DFT results

RbKAuAs (P21/m, #11)
functional: PBEsol
Debye temperature ΘD from the average sound velocity: 144.1 K

WMoS4 (P-6m2), -3% uniaxial strain along [11-20], other dimensions held
functional: revPBE0
computed Eg (direct): 2.913 eV
experiment: unstrained WMoS4 (alloy, P63/mmc): smallest direct gap 1.92 eV (80 K, reflectance)

ZrTiW2N2 (Amm2, #38)
functional: r2SCAN
enthalpy of formation: -0.7 eV atom⁻¹

Zr4PtCu (Cmmm)
functional: EAM (force field)
remark: doubtful: it relaxed to a cell whose proportions differ from the given one's by over 8%
compression modulus: 119 GPa